| formula | symmetry | system | observed | method | remark | result |
|---|---|---|---|---|---|---|
| Co3Mn | I4/mmm | - | Co0.75Mn0.25 (alloy, Fm-3m): saturation moment per atom = 0.5 μB (magnetisation) | HSEsol | - | net moment 2.31 μB per atom |
| delta-Al3Pd2 | P-3m1 | beryllium-on-palladium substitution, sublattice concentration 1/18 | - | DFT-r2SCAN | - | substitution energy 2.14 eV |
| BaCu2Se2 | P-3m1 | - | BaCu2Se2 (Pnma): volume = 21.78 Å³/atom (diffraction) | DFT-PBEsol | - | volume 21.8 Å³ per atom |
| NbS4Te4W3 | Pm | selenium-on-sulfur substitution (site 2 of 4), sublattice concentration 1/8 | - | MGGAC | - | density of states within about 0.4 eV of the Fermi level 0.327 states/eV per atom |
| ScZrN | P3m1 | C substituting for N, 1 in 9 | - | DFT (LDA) | doubtful: it includes the strain energy of another functional's geometry | substitution energy 2.92 eV |
| Pd4Sc2Zn3 | C2/m | - | - | DFT-r2SCAN | - | volume 15.6 Å³ per atom |
| As2NiY2(11-20) slab | P6_3/mmc | film 8.1 angstroms in thickness | - | DFT-PBEsol | doubtful: the gap is so narrow that the bands may be crossed or inverted | calculated band gap 0.09 eV |
| KNaZnSe2 | C2/c | - | - | PET-OMat-S (machine-learned potential) | - | energy of formation -0.97 eV per atom |
| Ag6Mg8Sn | R-3 | - | - | DFT-HSE06 | - | calculated band gap 0.00 eV |
| Ca3WO6 | R-3 | Ta substituting for W (site 1 of 2), 1 in 4 | - | r²SCAN+D3(BJ) | - | substitution energy 0.18 eV |
| Ni3Sn4 | R-3m | - | Ni3Sn4 (C2/m): volume = 17.86 Å³/atom (diffraction) | SevenNet-0 (machine-learned potential) | - | volume 18.8 Å³ per atom |
| MgCdSSe | Pm | (010) surface, 10.4 Å film | - | DFT-HSE06 | - | mean distance to the nearest neighbour 2.470 Å; distance between the film's outermost nuclei 8.696 Å; shortest distance between two atoms 2.368 Å |
| YFe6Si6 | P6/mmm | (10-11) surface, 7.4 Å film | - | PBEsol+DMFT | - | largest lasting moment of a d shell in the paramagnet 1.778 μB; largest instantaneous moment of a d shell 2.312 μB |
| Sc3HfC2S2 | P3m1 | (11-20) surface, 8.5 Å film | - | DFT-r2SCAN | - | surface energy 2.00 J/m² |
| Ba2BiCu3O6(101) slab | P4/mmm | film 3.7 angstroms in thickness | - | DFT-r2SCAN | - | surface energy 0.88 J/m² |
| Hf3Si2 | P4/mbm | indium-on-silicon substitution, sublattice concentration 1/12 | - | HISS | - | density of states within about 0.4 eV of the Fermi level 0.482 states/eV per atom |
| As4Cu3La2Pd | C222 | gold-on-copper substitution (4-fold site), sublattice concentration 1/9 | - | r²SCAN+SOC | - | density of states within about 0.4 eV of the Fermi level 0.312 states/eV per atom |
| MgN4Sc2Ta | P2/m | tungsten-on-tantalum substitution, sublattice concentration 1/4 | - | DFT-r2SCAN | - | lattice constant a 5.382 Å; lattice constant b 3.114 Å; lattice constant c 5.407 Å; mean distance from the doped site to its 6 nearest neighbours 2.161 Å; change in volume per atom -0.592 % |
| GaMgPt2 | P6_3/mmc | neutral magnesium-on-gallium antisite, 32-atom simulation cell, with respect to the elemental phases | - | DFT-HSE06 | doubtful: it includes the strain energy of another functional's geometry | defect formation energy 0.28 eV |
| SrS6 | C2/c | - | - | DFT-PBEsol | - | hole mass (harmonic mean over directions) 0.690 m_e; shear modulus (Hill average) 9.52 GPa; Young's modulus (Hill average) 23.49 GPa; highest zone-centre vibration of the computed cell 459.4 cm⁻¹; Poisson's ratio (Hill average) 0.234; longitudinal speed of sound in a polycrystal 3.191 km/s |
| PtPd6Au | P4/mmm | Ir substituting for Pt, 1 in 4 | - | DFT-r2SCAN | - | lattice constant a 3.949 Å; lattice constant c 7.812 Å; mean distance from the doped site to its 12 nearest neighbours 2.743 Å; change in volume per atom -0.260 % |
| ZrTi2N3 | P-3m1 | - | - | DFT (LDA) | - | density of states within about 0.4 eV of the Fermi level 0.368 states/eV per atom |
| Pb3STe2 | C2/m | - | - | evGW0@r²SCAN | - | calculated band gap 0.81 eV |
| CaNiPN | P4/nmm | (100) surface, 5.4 Å film | - | DFT-HSE06 | - | work function 3.17 eV |
| AsAu2PSr2 | P-6m2 | neutral vacancy on the gold sublattice (next to 3 As), 24-atom supercell | - | DFT-r2SCAN | - | mean outward shift of the defect site's first shell of neighbours -0.095 Å; largest shift of a host atom 0.095 Å |
| Ru2Si2U | C2/m | yttrium-on-uranium substitution, sublattice concentration 1/6 | - | DFT (LDA) | doubtful: it includes the strain energy of another functional's geometry | substitution energy -1.86 eV |
| PbPdTh | F-43m | - | - | SG4 | - | calculated widest gap near the Fermi level 0.213 eV; calculated gap between filled and empty levels 0.213 eV |
| RbKNa2Se2 | P4mm | - | - | DFT-HSE06 | - | lattice constant a 4.815 Å; lattice constant c 7.815 Å; density 3.011 g/cm³; mean distance to the nearest neighbour 3.088 Å; mean distance from Rb to its 9 nearest neighbours 3.586 Å |
| BaSr2CrF8 | P-1 | - | - | PBEsol+DMFT | - | largest lasting moment of a d shell in the paramagnet 3.932 μB; largest instantaneous moment of a d shell 3.959 μB |
| Hf2Zr3S7Se3 | Cm | sheet, 1 layer | - | r²SCAN+D3(BJ) | - | hole mass (harmonic mean over directions) 0.245 m_e |
| CoPd2PtSe6 | R-3 | - | - | DFT-r2SCAN | - | volume 19.5 Å³ per atom |
| AgLa3Se7Sn | P6_3 | - | - | M08-SO | - | calculated widest gap near the Fermi level 4.212 eV; calculated gap between filled and empty levels 4.212 eV |